Calculated properties

ZrNbCo4 (#216), neutral Zr antisite on the Co site (ZrCo), 24-atom host supercell, chemical potentials taken from the elemental phases by TM (remark: doubtful: it includes the strain energy of another functional's geometry) => formation energy 0.73 eV
PtF4 (I41md) by BLYP => theoretical band gap 1.06 eV
SnGe4O9 (#5), neutral Sn antisite on the Ge site (SnGe) (site 1 of 3), 28-atom host supercell, chemical potentials taken from the elemental phases by AM05 (remark: doubtful: it includes the strain energy of another functional's geometry) => formation energy 0.60 eV
Bi2S2Se, neutral Bi vacancy in a sheet, 35-atom cell by LDA => theoretical largest energy gap near the Fermi level 1.181 eV, theoretical HOMO-LUMO gap 0.000 eV
Ca3Cu2Zn2Sb4 (#164), Cd on the Zn site (CdZn), substituted fraction x = 1/6 by r2SCAN (remark: doubtful: the average over energy may be far from the value at the Fermi level itself, and can even change the other way) => electronic density of states near the Fermi level (within about 0.4 eV) 0.067 states/eV per atom
Cd2Hg3STe4(010) (#8), 6.8 Å slab by HSE06 => theoretical band gap 1.76 eV
Ir7NiSn2Ge2 (Cm) by N12 (remark: doubtful: it includes the strain energy of another functional's geometry) => ΔH_mix relative to Ir7NiGe4 (C2/m) and Ir7NiSn4 (C2/m) 9.157 meV per atom
NbW8 (I4/mmm), (100) surface, 19.0 Å film by HSE12 => WF 4.36 eV
Ag7Al3 (#2), Pb on the Al site (PbAl) (next to 12 Ag), substituted fraction x = 1/9 by r2SCAN => electronic density of states near the Fermi level (within about 0.4 eV) 0.258 states/eV per atom
MgY4In3, film with its surfaces parallel to the (100) planes, around 10 Å thick, {110} surface in the parent cubic setting by HSE12s => WF 3.71 eV
La2Zn3Al6 (P-62m), (10-10) surface, 6.7 Å film by HSE06 => WF 3.69 eV
FeCo3Rh4As8 (#8) by PET-OMat-S (machine-learned potential) => formation energy per atom -0.33 eV atom⁻¹
Zr3NiO (#63) by r2SCAN => cell volume per atom 16.0 A^3/atom
H2MnP2O7 (#15), Ge on the P site (GeP), substituted fraction x = 1/8 by r2SCAN => total spin magnetic moment of the cell 19 Bohr magnetons, largest local magnetic moment (spin contribution) 4.319 Bohr magnetons
Fe5Sn (P2/m) by PBEsol+DMFT => max. long-lived d moment (PM state) 2.253 Bohr magnetons, largest unscreened (instantaneous) d-shell local moment 2.549 Bohr magnetons
HfGeO4 (I41/a), La substituting for Hf, 1 in 4 by PBEsol => energy of substitution 3.30 eV
NbWS3Se (#11), 2D sheet, 1L by MS1 (remark: doubtful: it includes the strain energy of another functional's geometry) => formation energy per atom -0.84 eV atom⁻¹
Pd2Ge (#157), Ga on the Pd site (GaPd) (11-fold site), substituted fraction x = 1/18 by PBEsol => energy of substitution 0.60 eV
MoMnFeAl (#99) by r2SCAN => electronic density of states near the Fermi level (within about 0.4 eV) 0.466 states/eV per atom
Hf4C2SiGe (#187) by MACE-MPA-0 (machine-learned potential) => bulk modulus B0 168 GPa
CrSbS3(001) (#62), 12.5 Å slab by HSE06 => theoretical band gap 1.74 eV; vs measured: bulk CrSbS3 (Pnma): band gap 0.9 eV (resistivity against temperature)
Ir2Co, film with its surfaces parallel to the (110) planes, slab thickness ca. 9 Å, Miller indices {100} in the underlying cubic lattice, Rh substitution at the outermost Co positions by HSE06 => total magnetic moment per atom 0.30 Bohr magnetons per atom
SnSi5C6 (#25), Ga on the Sn site (GaSn), substituted fraction x = 1/6 by r2SCAN-L (remark: doubtful: it includes the strain energy of another functional's geometry) => energy of substitution -0.71 eV
Ti2Ag (#139) by PBEsol => formation energy per atom -0.08 eV atom⁻¹; vs measured: formation enthalpy -0.02384 eV/atom (powder, direct synthesis calorimetry)
Co3Pt5(110) (#123), 3.8 Å slab by BEEF-vdW => theoretical band gap 0.00 eV
CoTi2S4 (C2/m) by PBEsol => formation energy per atom -1.28 eV atom⁻¹
Sc8SnGe3Se4 (R-3m) by PBEsol => theoretical band gap 0.00 eV
SrCd2As2 (#164), Li on the Cd site (LiCd), substituted fraction x = 1/12 by PET-OMAD-S (machine-learned potential) => energy of substitution -0.58 eV
ZrSiO4 (#141) by LDA => formation energy per atom -3.56 eV atom⁻¹; vs measured: formation enthalpy -2033.4 kJ/mol (zircon)
Au2InSn, film with its surfaces parallel to the (100) planes, approximately 8 Å in thickness, {11-20}-oriented in the parent hexagonal frame, bismuth in place of the outermost indium by HSE06 => WF 4.43 eV
LaFeAl4 (#51) by PBEsol => cell volume per atom 17.9 A^3/atom
V2Ru3Ir3 (#187) by PBEsol => electronic density of states near the Fermi level (within about 0.4 eV) 1.046 states/eV per atom